- CoNi$_2$Ge$_4$ [R$\bar{3}$m, no. 166]: r2SCAN ρ$_{calc}$ 7.778 g/cm^3, mean nearest-neighbor separation 2.379 Å, cell parameter a 3.708 Å, c-axis length 25.11 Å, ⟨d⟩ from the Co site to its 8 NNs 2.421 Å
- Mn$_4$Co$_8$ZnIn$_3$ [Pm$\bar{3}$m, no. 221]: PBEsol net magnetization 1.02 μB per atom
- PuNaCO₅ [P6₃/mmc, #194]: LDA+U mean atomic volume 11.8 Å3/atom
- Zr$_2$FeIr$_2$CoAl$_2$ [P$\bar{4}$m2, no. 115], +1% axial strain in the [001] direction: HSE06 theoretical E$_{gap}$ 0.00 eV
- CuSnSb$_2$ [I$\bar{4}$2d, no. 122], biaxial ε$_∥$ = +0.75%, (001) plane: r2SCAN strain perpendicular to the (001) plane -1.093 %
- PtBr$_2$I$_2$ [Cmmm, no. 65]: TASK (remark: doubtful) electron effective mass m* 0.35 m_0
- CdPb$_3$S$_2$SeTe [I4mm, no. 107], same cell size and shape as MgPb$_3$S$_2$SeTe: SCAN+rVV10 DOS near E$_F$ (about ±0.4 eV) 0.098 states/eV per atom
- C$_{28}$H$_{26}$N$_4$S$_4$ [P$\bar{1}$, no. 2], under 1.5 GPa pressure: LDA (remark: doubtful: the cell isn't fully relaxed) mean atomic volume 8.6 Å3/atom [experiment: C28H26N4S4 (P-1) at ambient pressure: volume = 10.55 Å³/atom (133 K, diffraction)]